Q: What does PET-OMAD-S (machine-learned potential) give for rhombohedral Sn₂InN (#160)?
A: The atomic volume is 20.4 Å³ per atom.

Task: estimate the HSE06 result for trigonal ScNb₃C₂P₂ (#156) (uniaxial strain ε = -0.5% along [1-100]).
Answer: atomic volume 13.7 Å³ per atom

Q: What does PBEsol give for rhombohedral Ga₃Al₄As₄Sb₃ (#160)?
A: The atomic volume is 25.3 Å³ per atom.

Q: What does PET-OMat-S (machine-learned potential) give for trigonal NiCu (#156) (pressurized to 4 GPa)?
A: The atomic volume is 11.0 Å³ per atom.

Task: estimate the SOGGA result for Hf3FeIr2 (P4/mmm).
Answer: atomic volume 16.3 Å³ per atom

Q: What does PBEsol give for monoclinic ScTa₅ (#8) (pressurized to 1 GPa)?
A: The atomic volume is 18.3 Å³ per atom.

Task: estimate the r2SCAN result for tetragonal RhPd (#141) (uniaxial strain ε = +3% along [001]).
Answer: atomic volume 14.5 Å³ per atom

Q: What does PET-OMAD-S (machine-learned potential) give for Cs2RbTl3I6 (C2/m)?
A: The atomic volume is 46.4 Å³ per atom.

Task: estimate the PET-MAD-S 1.6 (machine-learned potential) result for Rh7Ag (Fm-3m).
Answer: atomic volume 14.1 Å³ per atom

Task: estimate the SCAN+rVV10 result for orthorhombic BaTiSb₂ (#63).
Answer: atomic volume 30.6 Å³ per atom

Q: What does PBEsol give for orthorhombic Cu₅Sn (#65) (pressurized to 12 GPa)?
A: The atomic volume is 12.1 Å³ per atom.

Q: What does r2SCAN give for tetragonal MgLaAgSn₂ (#119)?
A: The atomic volume is 25.5 Å³ per atom.

Q: What does HSE06 give for Ge (P43212) (-1.5% biaxial strain in the (100) plane)?
A: The atomic volume is 20.2 Å³ per atom.
Measurements on unstrained Ge (P43212) find a volume of 20.45 Å³/atom (diffraction).

Task: estimate the Stillinger-Weber (force field) result for rhombohedral HgCdSeTe (#160).
Answer: atomic volume 30.9 Å³ per atom

Q: What does r²SCAN+rVV10 give for rhombohedral Nb₃Mo₃GaGe (#146)?
A: The atomic volume is 15.9 Å³ per atom.

Q: What does r²SCAN+rVV10 give for trigonal HfNbS₄ (#164)?
A: The atomic volume is 20.9 Å³ per atom.

Q: What does r²SCAN+D3(BJ) give for trigonal Sn₂PtS₃Se₃ (#156)?
A: The atomic volume is 23.0 Å³ per atom.

Q: What does HSE06 give for rhombohedral sodium zinc fluoride (#161)?
A: The atomic volume is 12.3 Å³ per atom.
Experimentally, NaZnF3 (Pnma) has a volume of 11.72 Å³/atom (293 K, diffraction).

Task: estimate the SevenNet-l3i5 (machine-learned potential) result for rhombohedral CuGaSi₂O₆ (#146).
Answer: atomic volume 9.1 Å³ per atom

Task: estimate the r2SCAN result for rhombohedral AgBC₄PN₃ (#160) (uniaxial strain ε = +1.2% along [11-20]).
Answer: atomic volume 20.3 Å³ per atom

Q: What does MS1 give for tetragonal V₂PdAg (#123)?
A: The atomic volume is 14.3 Å³ per atom.

Q: What does r2SCAN give for trigonal Na₂MoF₆ (#162) (biaxially strained by +0.75% in the (10-10) plane)?
A: The atomic volume is 13.3 Å³ per atom.

Task: estimate the r2SCAN result for tetragonal Li₄IrO₄ (#87) (remark: not the ground state).
Answer: atomic volume 10.4 Å³ per atom

Task: estimate the PBEsol result for LaAlS3 (R-3c) (-3% uniaxial strain along [1-100]).
Answer: atomic volume 19.9 Å³ per atom

Task: estimate the r2SCAN result for monoclinic Pd₈Ag₃ (#12).
Answer: atomic volume 15.6 Å³ per atom

Task: estimate the vdW-DF2 result for tetragonal Hf₃Te₂ (#139).
Answer: atomic volume 28.0 Å³ per atom

Q: What does r2SCAN give for hexagonal Y₃NiLiCuAl₃ (#190) (biaxially strained by +1.6% in the (0001) plane)?
A: The atomic volume is 19.7 Å³ per atom.

Task: estimate the MACE-MPA-0 (machine-learned potential) result for PtFe15 (Pm-3m).
Answer: atomic volume 12.2 Å³ per atom

Q: What does EAM (force field) give for tetragonal Ta₃TiMo₂Pt₂ (#107)?
A: The atomic volume is 16.9 Å³ per atom.

Task: estimate the PBEsol result for orthorhombic LiHTe (#26) (biaxially strained by +0.75% in the (100) plane).
Answer: atomic volume 22.5 Å³ per atom

Q: What does r2SCAN give for tetragonal Mg₄Ni₃In (#123)?
A: The atomic volume is 15.6 Å³ per atom.

Task: estimate the SCAN result for pseudocubic Si₃P₄ (#215).
Answer: atomic volume 18.6 Å³ per atom